Compound & Symmetry & Case & Theory & Computed E$_{g}$^dir [eV] & experiment \\
\hline
orthorhombic ZnGeN$_{2}$ & Pna2$_{1}$ & structure from r2SCAN relaxation & G0W0@r2SCAN, plus r2SCAN's shift by spin-orbit coupling & 3.45 & band gap = 3.4 eV (photoluminescence) \\
orthorhombic BaV$_{2}$O$_{5}$(SeO$_{3}$) & Pnma & structure from r2SCAN relaxation & HSE06 with spin-orbit coupling & 3.32 & band gap = 2.13 eV (powder, UV-vis diffuse reflectance) \\
rhombohedral TlBiTe$_{2}$ (thallium bismuth telluride) & R-3m & - & revPBE+D3 & 0.34 & - \\
orthorhombic Ba$_{2}$InSbSe$_{5}$ & Cmc2$_{1}$ & based on the r²SCAN-rVV10 crystal structure & G0W0@r2SCAN, plus r2SCAN's shift by spin-orbit coupling & 2.24 & - \\
rock-salt CaTe & Fm-3m & - & r2SCAN+D3 & 3.03 & - \\
monoclinic CuMnO$_{2}$ (copper manganese oxide) & C2/m & r2SCAN+U relaxed structure & CAM-B3LYP & 5.54 & - \\
RbSb & P212121 & - & GGA-PBEsol & 0.57 & band gap = 0.88 eV \\
orthorhombic BaHgS$_{2}$ (barium mercury sulfide) & Pmc2$_{1}$ & based on the r²SCAN-rVV10 crystal structure & CAM-B3LYP & 4.59 & - \\